Calculated properties

Calculations on C₄S₆ (space group P2₁/c) ((010) in-plane biaxial strain of -3%, no out-of-plane cell relaxation) with TASK yield a hole effective mass m_h* harmonically averaged over directions of 2.196 mₑ.
Calculations on the Pd-Au-Sn compound Pd₉AuSn₂ (space group P-3m1) with DFT-LDA yield an average DOS within approximately ±0.4 eV of the Fermi level of 0.520 states/eV per atom.
Calculations on YCr₂Si₂ (yttrium chromium silicide) (space group I4/mmm) (under biaxial strain of -1% in the (001) plane) with GGA-PBEsol yield a net spin moment of 0.00 Bohr magnetons per atom.
Calculations on Mg2AlSi2 (space group Immm) with optB88-vdW yield an average DOS within approximately ±0.2 eV of the Fermi level of 0.348 states/eV per atom.
With DFT-LDA, we obtain for Mg2InN (space group R-3m) a bulk modulus B of 71 GPa.
Calculations on Pt₂ZrS₃Te₃ (space group P3m1) with SG4 yield an average DOS within approximately ±0.2 eV of the Fermi level of 0.447 states/eV per atom.
With GGA-PBEsol, we obtain for the Ti-Al compound TiAl₇ (space group Fm-3m) (remark: doubtful) a Hill shear modulus of 36.96 GPa, an E_Hill of 98.21 GPa, a C44 of 40.14 GPa, a Poisson's ratio from the Hill-averaged bulk and shear moduli of 0.329, a polycrystalline longitudinal sound velocity of 6.851 km/s and a transverse wave speed c_T in a polycrystalline solid of 3.462 km/s.
Calculations on RuMo2SiN2 (space group P4mm) with TM yield an average DOS within approximately ±0.2 eV of the Fermi level of 0.757 states/eV per atom.
With r2SCAN+rVV10, we obtain for GaB₂N₂As (space group Fmm2) a volume per atom of 12.3 Å3/atom.
With HSE06+BSE, we obtain for BSiPN₄ (space group R3) an exciton binding energy (lowest direct state) of 1.016 eV, a first bright exciton energy E_X of 5.096 eV and a n at 589 nm including e–h interaction of 1.986.
Calculations on InAl7N2Sb6 (space group Pmm2) with r²SCAN (remark: doubtful: it relaxed to a cell whose proportions differ from the given one's by over 8%) yield a volume per atom of 23.9 Å3/atom.
Calculations on Mg4ZnCdS6 (space group C2) with GGA-PBEsol yield an E_onset (α = 10 μm⁻¹) of 3.435 eV, an optical reflectance for 589 nm light of 23.96 %, a RI at 589 nm of 2.918, an optical extinction coefficient at a wavelength of 589 nm of 0.023, a RI at 193 nm of 2.168 and an optical extinction coefficient at a wavelength of 193 nm of 1.959.
Calculations on CaIrO₃ (calcium iridium oxide) (space group P6₃22) with MACE-MPA-0 (machine-learned potential) yield a volume per atom of 13.5 Å3/atom. Measurements on CaIrO3 (Cmcm) find a volume of 11.30 Å³/atom (100 K, diffraction).
Calculations on C₅₄H₅₈Ge₂ (space group P-1) with rVV10 yield a volume per atom of 9.2 Å3/atom.
With DFT-LDA, we obtain for CaFe₂Si₂ (calcium iron silicide) (space group I4/mmm) (uniaxially strained by -3% along [001]) a volume per atom of 14.3 Å3/atom.
With rMS-RPBEl, we obtain for the Ir-Co compound IrCo₃ (space group Pm-3m) a Fermi velocity averaged over the Fermi surface of 3.894 10⁵ m/s and a highest spin moment of any atom of 1.919 Bohr magnetons.
Calculations on Cs₂AgBiBr₆ double perovskite (under biaxial strain of +1.2% in the (001) plane) with PET-OMat-S (machine-learned potential) yield a volume per atom of 38.3 Å3/atom.
With r²SCAN, we obtain for SrNi₂Si₂ (strontium nickel silicide) (space group I4/mmm) a volume per atom of 16.8 Å3/atom.
Calculations on Fe₃B (iron boride) (space group I-42m) ((001) in-plane biaxial strain of +3%, no out-of-plane cell relaxation) with HISS yield a net spin moment of 2.04 Bohr magnetons per atom.
With PBEsol+SOC, we obtain for the U-Pt compound UPt (space group Cmcm) (under biaxial strain of +1.2% in the (001) plane) (remark: doubtful) an average DOS within approximately ±0.2 eV of the Fermi level of 2.395 states/eV per atom and a magnitude of the largest atomic orbital magnetic moment of 0.518 Bohr magnetons.
Calculations on TiZr₃SSe₇ (space group P3m1) ((0001) in-plane biaxial strain of +3.6%, no out-of-plane cell relaxation) with HSEsol yield a computed E_gap of 0.89 eV.
Calculations on the La-Ta-Sn compound LaTa₂Sn₂ (space group I4/mmm) with r²SCAN yield a formation energy of -0.29 eV atom⁻¹.
Calculations on MnAl₂Ge (manganese aluminum germanide) (space group Cmcm) (FM spin arrangement) with DFT-LDA (remark: doubtful) yield a volume per atom of 14.1 Å3/atom.
Calculations on SiGeC₂ (space group P3m1) (under 4 GPa pressure) with GFN1-xTB (tight binding) yield a m_e* of 0.78 mₑ.
With GGA-PBEsol, we obtain for Hf4O (space group Pm-3m) a computed E_gap of 0.00 eV.
With GGA-PBEsol, we obtain for B-Ta₂O₅ (uniaxially strained by -3% along [100]) (remark: doubtful) a hole effective mass m_h* harmonically averaged over directions of 3.920 mₑ.
Calculations on Mn5Pt4Au (space group P4/mmm) (no spin) with HSE yield a computed E_gap of 0.00 eV.
Calculations on the Ir-Zn-In compound Ir₄Zn₃In₃ (space group P2/m) with GGA-PBEsol (remark: without LO-TO splitting) yield a highest-frequency Γ mode without LO–TO splitting of 242 cm⁻¹.
With GGA-PBEsol, we obtain for Cd₂SnSe₃S (space group Cm) (Cm chemical order, 67% hetero-pairs) a volume per atom of 28.0 Å3/atom.
Calculations on CuAl₃P₂S₂ (space group P-4m2) with SCAN+rVV10 yield a formation energy of -0.86 eV atom⁻¹.
Calculations on TiMoN₂ (titanium molybdenum nitride) (space group R-3m) with r²SCAN yield an average DOS within approximately ±0.2 eV of the Fermi level of 0.517 states/eV per atom and a Fermi velocity averaged over the Fermi surface of 5.388 10⁵ m/s.
With r2SCAN-L, we obtain for SiGe (space group P-4m2) (+0.5% biaxial strain in the (100) plane) a computed minimum direct energy gap of 0.698 eV.